alpha-Bi2SeO5 (Aem2), +0.8% biaxial strain in the (001) plane by PBE+D3(BJ) → calculated minimum direct band gap 3.000 eV
In2SeS, sheet by r²SCAN → calculated minimum direct band gap 2.326 eV
Al2GaSb3 (P3m1) by GW (G0W0@PBE) → calculated minimum direct band gap 0.904 eV
ordered ZrGe0.5Si0.5O4 (P3), +0.75% uniaxial strain along [11-20] by HSE06@PBE → calculated minimum direct band gap 6.300 eV
ordered Ga0.75Al0.25N (Pm), +2% biaxial strain in the (001) plane, other dimensions held by GGA-PBEsol → calculated minimum direct band gap 2.041 eV; vs observed: Ga0.75Al0.25N (alloy, P63mc): band gap 3.95 eV (film, 106 nm, 300 K, spectroscopic ellipsometry)
ScN (P63mc), on the lattice of GaN by PW91 → calculated minimum direct band gap 3.044 eV; vs observed: unstrained ScN (rock-salt, Fm-3m): smallest direct gap 2.1 eV
h-BN, +3% uniaxial strain along [0001] by GW (G0W0@PBE) → calculated minimum direct band gap 5.355 eV; vs observed: BN (hexagonal (layered), P63/mmc): smallest direct gap 6.42 eV (film, 300 K, photocurrent excitation spectroscopy)
Ge5SiN8 (Pm), +1% biaxial strain in the (100) plane by HSEsol → calculated minimum direct band gap 3.873 eV